According to PBE, a (11-20) slab of 6R-CaSi2 (5.8 Å thick film) has a work function of 3.62 eV.
At the PBEsol level, a neutral arsenic-site vacancy (next to 1 Al and 3 In) in In3GaAlAs5 (Cm, no. 8) (relative to the pure elements, supercell of 30 atoms) (remark: doubtful) shows an E_form of 2.20 eV.
At the rev-vdW-DF2 level, an atomically thin sheet of TiSeTe (P3m1, no. 156) (layer count 5) shows an electronic density of states near the Fermi level (within about 0.2 eV) of 0.384 states/eV per atom.
At the PBEsol level, a (11-20) slab of MnZnSe2 (P3m1, no. 156) (6.1 Å thick film) shows a net magnetization of 1.25 μ_B/atom.
At the PBE level, the (11-20) surface of InGaNAs (R3m) (7.4 Å film) shows an E_surf of -0.10 J m⁻².
At the SevenNet-l3i5 (machine-learned potential) level, CoAgAs2 (P-3m1, no. 164) shows an arithmetic mean of the Voigt and Reuss shear moduli of 16.07 GPa, a polycrystalline Young's modulus (Hill) of 45.74 GPa, a single-crystal elastic constant C11 of 140.0 GPa, a single-crystal elastic constant C12 of 115.1 GPa, a single-crystal elastic constant C13 of 50.10 GPa and a single-crystal elastic constant C33 of 179.4 GPa.
At the PET-OMat-S (machine-learned potential) level, CaMgCo4S8 (F-43m) shows a bulk modulus K of 88 GPa.
At the PBEsol level, the (001) surface of CdBiS2Cl (Pnma) (18.8 Å film) shows an avg. NN distance r_NN of 2.571 Å, a slab thickness between the outermost nuclei of 17.32 Å and a shortest nearest-neighbor distance of 2.459 Å.
According to MEAM (force field), the (001) surface of CoCu3 (C2/c) (3.5 Å film) has an E_surf of 1.46 J m⁻².
According to HSE06@PBE, a (11-20) slab of CsKBr2 (P-3m1, no. 164) (7.1 Å thick film) has a CBM depth below vacuum of 1.35 eV.
At the vdW-DF-cx level, a (111) slab of antifluorite K2S (8.3 Å thick film) shows a CBM depth below vacuum of 0.34 eV.
As measured, bulk PbS0.5Se0.5 (alloy, Fm-3m) has a band gap of 0.33 eV (300 K). At the HSE06 level, a (110) slab of Pb2SSe (P4mm, no. 99) (15.3 Å thick film) shows a theoretical VBM–CBM gap of 1.14 eV.
At the HSE06 level, an atomically thin sheet of InOCl (Pmmn, no. 59) (layer count 2) shows an E_vac − E_VBM of 8.72 eV.
At the PET-OMat-S (machine-learned potential) level, a neutral gallium-site vacancy (site 2 of 2) in In2Ga2AlN5 (R3m, no. 160) (relative to the pure elements, supercell of 40 atoms) shows an E_form of 4.25 eV.
At the r2SCAN level, a thin (100)-oriented layer of Ti2BC (~9 Å thick, indexed on the ordered crystal's axes) shows an electronic density of states near the Fermi level (within about 0.2 eV) of 0.332 states/eV per atom.
In experiments on GaAs (F-43m), the volume is 22.59 Å³/atom (diffraction). At the PET-OMat-S (machine-learned potential) level, cubic GaAs shows a volume per atom of 23.8 Å3/atom.